First-principles data

Bi₃InS₆ (R3m); r2SCAN+rVV10, averaged at 300 K; direction-averaged hole mass: 1.02 m₀
AlInO₄Si (P6₃), gap: G0W0; the Bethe-Salpeter equation (on r2SCAN's bands); lowest singlet exciton binding energy from the Bethe–Salpeter equation: 0.668 eV; energy separation from S_1 to the first bright excitonic state: 0.000 meV; energy spacing from the lowest singlet exciton (S_1) to the first nondark one: 0.000 meV; first bright exciton's total oscillator strength: 5.84 per nm³; oscillator strength f of the lowest-energy bright exciton, maximized over light polarization: 8.8 per nm³; singlet–triplet energy gap ΔE_ST: 984.5 meV
O4-LiCoO2 (P63mc), element: Li; r2SCAN; V_zz(Li): -0.315 10²¹ V/m²; EFG asymmetry parameter η at Li: 0.00; C_Q(⁷Li): 0.304 MHz; ⁷Li NQR frequency: 0.152 MHz
lanthanum oxide bromide (P4/nmm); HSE06; calculated band-gap energy: 5.3 eV [observed: optical gap 5.35 eV (powder, diffuse reflectance edge)]